| crystal | symmetry | system | method | remark | result | measured |
|---|---|---|---|---|---|---|
| Zr₂CN | Pmmn | - | PBEsol | - | density of states within about 0.4 eV of the Fermi level 0.231 states/eV per atom | - |
| SrLaNiO₄ | Cmcm | - | PW91 | - | density of states within about 0.4 eV of the Fermi level 0.222 states/eV per atom | - |
| VMo₂N₃ | P6₃/mmc | - | r²SCAN | - | density of states within about 0.4 eV of the Fermi level 0.454 states/eV per atom | - |
| Ru₂CoNiSi₈ | P2/m | P = 1.5 GPa | PBE | - | density of states within about 0.4 eV of the Fermi level 0.381 states/eV per atom | - |
| ScB5N6 | P-6m2 | on the lattice of AlB5N6 | LAK | doubtful | density of states within about 0.4 eV of the Fermi level 0.080 states/eV per atom | - |
| TiNb₄VN₆ | Pmm2 | - | PBE | - | density of states within about 0.4 eV of the Fermi level 0.526 states/eV per atom | - |
| RbTe2Se6 | R-3m | at 2 GPa | PBEsol | - | density of states within about 0.4 eV of the Fermi level 0.503 states/eV per atom | - |
| ZrWB₄ | P-6m2 | - | PBE | - | density of states within about 0.4 eV of the Fermi level 0.193 states/eV per atom | - |
| VNbC2 | P-6 | on the lattice of TaNbC2 | PBE | - | density of states within about 0.4 eV of the Fermi level 0.678 states/eV per atom | - |
| Nb4C3Hf | P63/mmc | -1.5% biaxial strain in the (0001) plane | PBEsol | - | density of states within about 0.4 eV of the Fermi level 0.540 states/eV per atom; energy relative to the unstrained cell 10.14 meV/atom; mean in-plane stress, positive in tension -7.819 GPa | - |
| TlTe | I4/mcm | +1% isotropic strain within the (100) plane | PBEsol | doubtful | density of states within about 0.4 eV of the Fermi level 0.284 states/eV per atom | - |
| PdCrO₂ | C2/m | - | WC | - | density of states within about 0.4 eV of the Fermi level 0.339 states/eV per atom; largest spin moment on one atom 2.414 μB | PdCrO2 (R-3m): ordered moment 2.2 μB (for Cr, at 2 K, by neutron diffraction, on a single crystal) |
| PtRh₂Ni₃Al₆ | Pmm2 | +4.5% isotropic strain within the (100) plane | PBE | - | density of states within about 0.4 eV of the Fermi level 0.405 states/eV per atom | - |
| Si₆C₄SnGe | P1 | (001) biaxial strain, ε_∥ = +1%, ε_⊥ = 0 | PBEsol | doubtful: it relaxed to a cell whose proportions differ from the given one's by over 8% | density of states within about 0.4 eV of the Fermi level 0.206 states/eV per atom; energy relative to the unstrained cell 2.750 meV/atom; mean in-plane stress, positive in tension 3.096 GPa | - |
| Mo₂WSe₉ | P-3m1 | - | revPBE | - | density of states within about 0.4 eV of the Fermi level 0.789 states/eV per atom | - |
| Al₇Ge₂Si₇ | P3m1 | - | r2SCAN+rVV10 | - | density of states within about 0.4 eV of the Fermi level 0.293 states/eV per atom | - |
| theta-Al₂Cu | I4/mcm | - | PBEsol | - | density of states within about 0.4 eV of the Fermi level 0.343 states/eV per atom | - |
| TaNb₂N₃ | P2₁/m | uniaxial strain ε = -1% along [001] | PBEsol | - | density of states within about 0.4 eV of the Fermi level 0.407 states/eV per atom; energy relative to the unstrained cell 0.860 meV/atom; uniaxial stress, positive in tension -2.700 GPa | - |
| Fe₃Co₂Pt | Imma | -0.5% isotropic strain within the (001) plane | PBE | - | density of states within about 0.4 eV of the Fermi level 0.912 states/eV per atom; spin polarisation near the Fermi level -62.30 %; largest spin moment on one atom 2.808 μB; energy relative to the unstrained cell 0.606 meV/atom; mean in-plane stress, positive in tension -1.458 GPa | - |
| AgF₂ | - | two-dimensional (2D) nanosheet | PBE+U | - | density of states within about 0.4 eV of the Fermi level 0.619 states/eV per atom | - |
| TaMo₅N₆ | C2/m | - | PBE | - | density of states within about 0.4 eV of the Fermi level 0.449 states/eV per atom | - |
| V₄CP₂ | P-62m | - | PBE | - | density of states within about 0.4 eV of the Fermi level 0.664 states/eV per atom | - |
| Nb₂WHfO₈ | C2/m | at the lattice parameters of Nb₂WVO₈ | PBE+U | - | density of states within about 0.4 eV of the Fermi level 0.495 states/eV per atom | - |
| RuCoNi2Si8 | R3m | at 2 GPa | PBEsol | - | density of states within about 0.4 eV of the Fermi level 0.271 states/eV per atom | - |
| AlNbC₂ | P3m1 | - | SCAN | - | density of states within about 0.4 eV of the Fermi level 0.133 states/eV per atom | - |
| ZnMn₂Se₄ | Fd-3m | - | PW91 | - | density of states within about 0.4 eV of the Fermi level 0.415 states/eV per atom; spin polarisation near the Fermi level 60.33 %; largest spin moment on one atom 3.758 μB | - |
| Nb₃WO₈ | Cmmm | - | r²SCAN | - | density of states within about 0.4 eV of the Fermi level 0.408 states/eV per atom | - |
| W₃NbGeSi₇ | Cm | - | optB88-vdW | - | density of states within about 0.4 eV of the Fermi level 0.224 states/eV per atom | - |
| TaNbC₂ | P-3m1 | - | PBEsol | - | density of states within about 0.4 eV of the Fermi level 0.327 states/eV per atom; energy relative to the P3m1 order 1.740 meV/atom | - |
| Mo₂Nb₂S₇Se | P3m1 | - | PBE | doubtful | density of states within about 0.4 eV of the Fermi level 0.365 states/eV per atom | - |
| VSe₂ | Pa-3 | P = 3 GPa | WC | doubtful | density of states within about 0.4 eV of the Fermi level 0.799 states/eV per atom; spin polarisation near the Fermi level 19.11 % | - |
| SnPt3SSe7 | P3m1 | +1.6% biaxial strain in the (0001) plane | PBE | - | density of states within about 0.4 eV of the Fermi level 0.222 states/eV per atom | - |